Calculated properties

crystal & space group & case & theory & magnetic moment [μB/atom] & experiment \\
\hline
Gd$_6$Cu$_7$Zn$_{16}$ intermetallic & I$\bar{4}$2m & - & PBE+U & 0.0 & - \\
HfMoCl6 & P312 & at 3 GPa & vdW-DF-C09 & 0.2 & - \\
GdCoAgB2 & I-4m2 & at 12 GPa & PBEsol & 1.5 & - \\
MnFePd$_6$ intermetallic & P4/mmm & - & PBEsol & 1.1 & - \\
Mn$_2$NCl & P$\bar{4}$m2 & - & PW91 & 1.3 & - \\
V6Zn2CSe & P4/mmm & - & PBEsol & 0.2 & - \\
CrSb2F12 & P-1 & - & HSE06 & 0.3 & - \\
RuNbO4 & Cmmm & +0.8% uniaxial strain along [100] & PBE & 0.2 & - \\
cadmium chromium oxide (CdCrO$_2$) & P2$_1$/m & - & revPBE & 0.9 & - \\
MnFe$_4$B$_2$P & I4/mcm & ε$_{biax}$ = -4.5% in the (100) plane & LDA & 0.6 & unstrained MnFe4B2P (alloy, tetragonal Cr5B3 type, I4/mcm): saturation moment per atom 0.9387 μB (5 K, SQUID magnetometry) \\
sodium vanadium fluoride (Na$_5$VF$_9$) & Pmc2$_1$ & - & r2SCAN & 0.1 & - \\
PdCoNi$_6$ intermetallic & P4/mmm & - & PBE & 0.8 & - \\